First-principles data

When cubic SrSi$_2$ (strontium disilicide) (P4$_1$32, #213) is calculated with PET-OMat-S (machine-learned potential), the cell volume per atom is 23.5 A^3/atom. Measurements on it find a volume of 23.26 Å³/atom (diffraction).
When Hf3ZrC2N2 (C2/m) (+1.2% biaxial strain in the (001) plane) is calculated with PBE, the cell volume per atom is 12.5 A^3/atom.
When trigonal TaW$_2$CN$_2$ (P3m1, #156) is calculated with PBE, the cell volume per atom is 10.7 A^3/atom.
We ran PBEsol on LaAlO3 (Imma) (+2.4% biaxial strain in the (001) plane) and found that its cell volume per atom is 11.2 A^3/atom. In experiments on unstrained LaAlO3 (Pm-3m), the volume is 11.11 Å³/atom (diffraction).